DFT results

BC8 carbon
functional: GW (G0W0@PBE)
calculated band gap: 3.69 eV
measured: C (phase not stated): band gap = 5.48 eV (0 K, indirect)

GeSi$_{5}$N$_{8}$ (I$\bar{4}$)
functional: r²SCAN
volume: 9.8 Å³ per atom

MoNi (P4/mmm), +1.6% biaxial strain in the (001) plane
functional: MACE-MPA-0 (machine-learned potential)
lowest optical phonon at the zone centre (negative if imaginary): 98.06 cm⁻¹

CuAlTe2 (P3m1), -1% biaxial strain in the (0001) plane
functional: GGA-PBEsol
lowest optical phonon at the zone centre (negative if imaginary): 32.95 cm⁻¹

In$_{2}$GaAl$_{2}$P$_{5}$ (Cm)
functional: GFN1-xTB (tight binding)
lowest optical phonon at the zone centre (negative if imaginary): 56.42 cm⁻¹

ReAg$_{2}$Cl$_{6}$ (R$\bar{3}$)
functional: rVV10
remark: not the ground state
formation energy: -0.73 eV per atom

MgZnSe$_{2}$ (P6$_{3}$mc)
functional: GGA-PBE
volume: 25.3 Å³ per atom

FeB-type YNi, +1.6% biaxial strain in the (001) plane, other dimensions held
functional: MACE-MPA-0 (machine-learned potential)
energy relative to the unstrained cell: 5.098 meV/atom
mean in-plane stress, positive in tension: 2.423 GPa

ScBiO$_{3}$ (R3c)
functional: SevenNet-l3i5 (machine-learned potential)
volume: 14.0 Å³ per atom
measured: ScBiO3 (C2): volume = 13.73 Å³/atom (diffraction)

YTiSi (P4/nmm)
functional: r²SCAN
net magnetic moment: 0.15 μB per atom

LaRu$_{3}$As$_{2}$ (P6/mmm)
functional: MACE-MPA-0 (machine-learned potential)
elastic constant C44: 65.08 GPa
Poisson's ratio (Hill average): 0.294
longitudinal speed of sound in a polycrystal: 5.237 km/s
transverse speed of sound in a polycrystal: 2.826 km/s
elastic Debye temperature: 360.0 K

TaSbS$_{5}$ (I4mm)
functional: GGA-PBE
remark: doubtful
volume: 37.5 Å³ per atom

hexagonal WVS₂Se₂ (P-6m2, #187)
functional: r²SCAN+rVV10
calculated band gap: 0.00 eV

PdReS$_{4}$ (P2/m)
functional: LDA
density of states within about 0.2 eV of the Fermi level: 0.565 states/eV per atom
shear modulus (Hill average): 44.78 GPa
Young's modulus (Hill average): 113.8 GPa
Poisson's ratio (Hill average): 0.270

beta-SnSe (Cmcm)
functional: SCAN
remark: doubtful: it includes the strain energy of another functional's geometry
formation energy: -0.38 eV per atom
measured: formation enthalpy = -94.5 kJ/mol (β, 298 K)

CuInSn (Cm)
functional: LDA
density: 8.072 g/cm³
mean distance to the nearest neighbour: 2.689 Å
lattice constant a: 14.62 Å
lattice constant b: 4.438 Å
lattice constant c: 6.235 Å
β of the conventional cell: 115.0 °

W$_{3}$MoO$_{12}$ (I4mm), +2% uniaxial strain along [110]
functional: GGA-PBE
calculated band gap: 0.29 eV

N$_{2}$OCl (R$\bar{3}$m)
functional: rev-vdW-DF2
formation energy: 1.63 eV per atom

rhombohedral GeSe (R3m)
functional: GW (G0W0@PBE)
calculated band gap: 0.48 eV
measured: GeSe (orthorhombic): band gap = 1.2 eV (approximate value)

Y$_{2}$InGaO$_{6}$ (P$\bar{6}$m2), +1% biaxial strain in the (10-10) plane, other dimensions held
functional: GGA-PBEsol
calculated smallest direct gap: 2.479 eV

Ta3NbS7Se (P3m1), -3% biaxial strain in the (0001) plane
functional: PBE+D3(BJ)
calculated band gap: 0.00 eV

chromium trichloride, two-dimensional crystal
functional: rSCAN
electron affinity: 5.02 eV

LiBiO$_{2}$ (R$\bar{3}$m)
functional: SevenNet-l3i5+D3(BJ) (machine-learned potential)
lowest optical phonon at the zone centre (negative if imaginary): -94.60 cm⁻¹

W$_{2}$Re$_{2}$Se$_{7}$Te (Pm)
functional: r²SCAN+rVV10
remark: doubtful: it includes the strain energy of another functional's geometry
formation energy: -0.37 eV per atom